DFT results

With hybrid DFT (HSE06), we obtain for Cu4ZnCdSn2S8 (C2) ((001) biaxial strain, ε = -1%) a V/N of 20.6 Å³/atom.
With DFT (LDA), we obtain for the sodium lutetium telluride NaLuTe2 (P63/mmc) a V/N of 29.1 Å³/atom.
With DFT-PBEsol, we obtain for BaLuTe2F (P4/mmm) a V/N of 29.6 Å³/atom.
Calculations on C10H10Cl2HgN6O2 (P-1) with vdW-DF-cx yield a V/N of 10.7 Å³/atom. Measurements on it find a volume of 11.54 Å³/atom (298 K, diffraction).
Calculations on BeHgZn2Te4 (R3m) with BEEF-vdW yield a V/N of 30.1 Å³/atom.
Calculations on the lutetium indium copper telluride LuInCu2Te4 (P2/m) with DFT-PBEsol yield a V/N of 26.3 Å³/atom.
Calculations on SC16 gallium(III) arsenide (uniaxial strain ε = -1.5% along [111]) with PET-MAD-S 1.6 (machine-learned potential) yield a V/N of 20.9 Å³/atom. Measurements on unstrained GaAs (F-43m) find a volume of 22.59 Å³/atom (diffraction).
Calculations on Cd5Hg3S8 (P3m1) with DFT-PBEsol yield a V/N of 25.1 Å³/atom.